Compound & Space group & Case & Theory & Remark & Result & measured \\
\hline
PbSnO$_{3}$ & R-3, rhombohedral & - & hybrid DFT (HSE06) & doubtful: it relaxed to a cell whose proportions differ from the given one's by over 8% & calculated band-gap energy 4.50 eV & PbSnO3 (Fd-3m): band gap 2.8 eV (powder, UV-vis diffuse reflectance) \\
BeCuGaSe$_{3}$ & Cc, monoclinic & -0.5% isotropic strain within the (001) plane & DFT-PBEsol & - & electron effective mass m* 0.12 m_e & - \\
Ta$_{4}$VCo$_{5}$ & P4/mmm, tetragonal & - & DFT-PBEsol & - & density 13.46 g cm⁻³; nearest-neighbor distance averaged over all atoms 2.565 Å; cell length a 2.777 Å; c-axis length 17.11 Å; average nearest-neighbor distance at the 12-coordinate Ta site 2.701 Å & - \\
CsPbH & P2$_{1}$/m, monoclinic & - & DFT-PBEsol & doubtful: the gap is so narrow that the bands may be inverted & electron effective mass m* 0.09 m_e & - \\
PdCuIn & P-6m2 & on the lattice of AgCuIn & DFT (r2SCAN) & - & DOS within ~0.4 eV of E$_{F}$ 0.347 states/eV per atom & - \\
CdS & P3m1, trigonal & - & DFT (r2SCAN) & - & calculated direct gap E$_{g}$,dir 1.543 eV & CdS (wurtzite, P63mc): band gap 2.42 eV (at Γ) \\
NbTa2Pt2Al4 & C222 & at 4 GPa & SG4 & - & DOS within ~0.2 eV of E$_{F}$ 0.825 states/eV per atom & - \\
ordered Sn$_{0.5}$Si$_{0.5}$As & I-42d, tetragonal & - & DFT (LDA) & - & DOS within ~0.2 eV of E$_{F}$ 0.104 states/eV per atom & - \\
MgHf$_{2}$Ni$_{4}$Al & P-3m1, trigonal & +1% isotropic strain within the (10-10) plane & DFT (r2SCAN) & - & cell volume per atom 14.7 Å³ per atom & - \\
Ti$_{2}$Te & P6$_{3}$/mmc, hexagonal & - & BLYP & - & cell volume per atom 21.5 Å³ per atom & - \\
Sn$_{4}$SeS$_{3}$Te$_{4}$ & Cm, monoclinic & applied [010]–[100] shear of +3.6% & rev-vdW-DF2 & - & DOS within ~0.4 eV of E$_{F}$ 0.353 states/eV per atom; elastic strain energy 1.019 meV per atom; stress in shear 0.322 GPa & - \\
C$_{10}$H$_{8}$N$_{2}$S & P-1, triclinic & pressure: 3 GPa & r2SCAN+D3(BJ) & - & longest H–neighbour distance in the first coordination sphere 1.086 Å; relative change in volume ΔV/V$_{0}$ -13.68 % & - \\
YInF6 & R-3 & - & DFT (LDA) & doubtful: it relaxed to a cell whose proportions differ from the given one's by over 8% & bulk modulus 52 GPa & - \\
PrVOSe2 & C2/m & -1.5% biaxial strain in the (001) plane, other dimensions held & hybrid DFT (HSE06) & - & largest single-site spin moment (m$_{max}$) 1.913 μB & - \\
Ti$_{2}$MnAu$_{9}$ & P4/mmm, tetragonal & - & DFT (LDA) & doubtful: it includes the strain energy of another functional's geometry & formation energy from the elements -0.05 eV per atom & - \\
Ca2Mg2SiGe & P21/m & - & DFT (r2SCAN) & - & energy per atom referenced to the Pmc21 atomic arrangement 0.037 meV per atom & - \\
V$_{2}$Ta$_{2}$Mo$_{3}$ & C2/m, monoclinic & - & SCAN+rVV10 & doubtful: the cell isn't fully relaxed & DOS within ~0.2 eV of E$_{F}$ 0.718 states/eV per atom & - \\
Pb$_{5}$SnZnSe$_{7}$ & R3m, rhombohedral & - & OFR2 & doubtful: it includes the strain energy of another functional's geometry & formation energy from the elements -0.55 eV per atom & - \\
K$_{3}$GaH$_{2}$F$_{4}$ & C2/m, monoclinic & - & DFT (r2SCAN) & - & formation energy from the elements -2.13 eV per atom & - \\
Zn$_{2}$LaBiO$_{6}$ & R-3, rhombohedral & - & DFT-PBEsol & - & VRH shear modulus G 45.67 GPa; VRH Young's modulus 122.7 GPa; second-order elastic constant C$_{11}$ 220.4 GPa; second-order elastic constant C$_{12}$ 108.0 GPa; second-order elastic constant C$_{13}$ 88.22 GPa & - \\
InAl2B2As5 & P1 & P1 order with 50% unlike pairs & hybrid DFT (HSE06) & - & density 4.758 g cm⁻³; nearest-neighbor distance averaged over all atoms 2.229 Å; cell length a 6.650 Å; cell parameter along the b axis 6.656 Å; c-axis length 10.06 Å & - \\
CdZn$_{5}$SSe$_{5}$ & P3m1, trigonal & - & CAM-B3LYP & - & cell volume per atom 23.5 Å³ per atom & - \\
RbZnInCl$_{6}$ & P312, trigonal & - & PBEsol+D3 & - & calculated direct gap E$_{g}$,dir 3.645 eV & - \\
PdZrF$_{6}$ & R-3, rhombohedral & pressure: 4.5 GPa & LDA (VWN) & - & calculated band-gap energy 0.00 eV & - \\
CsNaGeF6 & P312 & - & PET-MAD-S 1.6 (machine-learned potential) & without LO-TO splitting & highest-frequency Γ mode without LO–TO splitting 593 cm-1 & - \\
Co5Pd4 & I4/mmm & - & DFT (r2SCAN) & doubtful: two programs disagree under PBEsol & optical constant k at λ = 589 nm 4.337 & - \\
AgPS3 & Immm & - & PET-OMat-S (machine-learned potential) & - & cell volume per atom 28.0 Å³ per atom & AgPS3 (C2/m): volume 21.13 Å³/atom (diffraction) \\
LaMn$_{3}$O$_{4}$ & Pm-3n, cubic & - & DFT (r2SCAN) & - & density 6.032 g cm⁻³; nearest-neighbor distance averaged over all atoms 2.134 Å; cell length a 5.872 Å; average nearest-neighbor distance at the 4-coordinate Mn site 2.076 Å & - \\
ZrSn$_{2}$S$_{4}$Se$_{2}$ & C2/m, monoclinic & -1.5% isotropic strain within the (001) plane & r2SCAN+D3(BJ) & - & elastic strain energy 5.225 meV per atom; average in-plane stress (tensile positive) -2.318 GPa & - \\
K2CaH4 & I4/mmm & - & SevenNet-0 (machine-learned potential) & - & second-order elastic constant C$_{44}$ 10.90 GPa; Poisson's ratio ν$_{H}$ in the Hill approximation 0.228; longitudinal wave velocity of the polycrystalline aggregate 5.103 km s⁻¹; polycrystalline shear wave velocity 3.028 km s⁻¹; Debye temperature from elastic constants 369.2 K & - \\
USn & R-3m, rhombohedral & uniaxial strain ∥ [0001]: +2.4% & DFT (r2SCAN) & - & net magnetization 1.20 μ_B/atom & - \\
Cs$_{4}$RbAuO$_{2}$Te & P4/mmm, tetragonal & in the Cs$_{4}$RbAuO$_{2}$Se lattice & RS-DDH & - & calculated direct gap E$_{g}$,dir 3.162 eV & - \\